First-principles data

Task: estimate the hybrid DFT (HSE06) result for Ag2O3 in Fdd2.
Answer: computed band gap Eg 1.75 eV

Experiment gives SiTe (amorphous) an optical gap of 1.24 eV (mobility edge to mobility edge transition, pump-probe reflectivity).
Task: estimate the hybrid DFT (HSE06) result for silicon monotelluride in Cmc21, No. 36.
Answer: computed band gap Eg 0.96 eV

Task: estimate the hybrid DFT (HSE06) result for Mg2InTaO6 in R3.
Answer: computed band gap Eg 5.55 eV

Task: estimate the DFT (r2SCAN) result for olivine LiInGeO4.
Answer: hole polaron level depth (ε_pol − E_VBM) 1.92 eV and stabilisation energy of the self-trapped hole relative to the delocalised hole 0.72 eV

Q: What does TASK give for InB3O6 in C2, No. 5?
A: The computed smallest vertical gap minus fundamental gap at the TASK level is 0.25 eV.

Q: What does r2SCAN+rVV10 give for the Mg7Tl5 (311) surface in C2/m, No. 12?
A: The electron work function is 3.83 eV.

Task: estimate the DFT (r2SCAN) result for Nb48InSi15 in P1, No. 1.
Answer: magnetic moment 0.00 μ_B/atom

Measurements on Ga3O3(PO4) (R3m) find a volume of 10.98 Å³/atom (293 K, diffraction).
Task: estimate the r2SCAN+rVV10 result for Ga3O3(PO4) in R3m, No. 160.
Answer: volume 11.0 Å³ per atom

Task: estimate the DFT (r2SCAN) result for the (010) surface of Ca2Pd3 in Cmce.
Answer: surface energy σ 0.97 J/m2

Q: What does RPBE give for the Sr3MgAu3 (20-1) surface in C2/m, No. 12?
A: The DFT (RPBE) adsorption energy for C* is 3.77 eV.

Q: What does DFT (r2SCAN) give for the Ag2CdSnS4 (001) surface in I-42m, No. 121?
A: The surface energy σ is 0.28 J/m2.

Q: What does HSE06 with spin-orbit coupling where it matters, averaged at 300 K, over all directions give for ScInS2 in P63/mmc?
A: The avg. mh* at the HSE06 level is 0.30 m_0.